At the HISS level, Nb2Rh5Pt5 [No. 12] shows a computed energy band gap of 0.00 eV.

At the HSE06 hybrid DFT level, the (100) surface of BaIn3Bi [I4mm] (7.3 Å film) shows a computed energy band gap of 0.00 eV.

According to HSE06 hybrid DFT, the (110) facet of HfPdAgIn [No. 216] (t_film = 11.6 Å) has a computed energy band gap of 0.00 eV.

At the HSEsol level, the (010) facet of Co2PtNi3 [No. 38] (t_film = 7.7 Å) shows a computed energy band gap of 0.00 eV.

At the rVV10 level, CuC2NH2Br [No. 2] shows a computed energy band gap of 0.90 eV.

According to GGA-PBEsol, the (100) surface of SrPdIn4 [P21/m] (4.4 Å film) has a computed energy band gap of 0.00 eV.

At the HSE06 hybrid DFT level, the (11-20) surface of TaNb2WC4 [R3m] (7.8 Å film) shows a computed energy band gap of 0.00 eV.

At the HSE06 hybrid DFT level, the (100) facet of Fr2VOF5 [No. 107] (t_film = 9.5 Å) shows a computed energy band gap of 4.63 eV.

According to HSE06 hybrid DFT, Ag2LiPO4 [No. 82] has a computed energy band gap of 2.80 eV.

According to rev-vdW-DF2, CuSiO3 [No. 51] (remark: not the ground state) has a computed energy band gap of 0.28 eV. Experimentally, CuSiO3 (dehydrated dioptase, R-3) has a band gap of 3.52 eV (powder, 300 K, UV-VIS reflectance).

According to HSE06 hybrid DFT, the (001) facet of Mg8PdAu2 [No. 71] (t_film = 18.7 Å) has a computed energy band gap of 0.00 eV.

At the r2SCAN+rVV10 level, the (001) facet of BaNiGe [No. 64] (t_film = 3.9 Å) shows a computed energy band gap of 0.51 eV.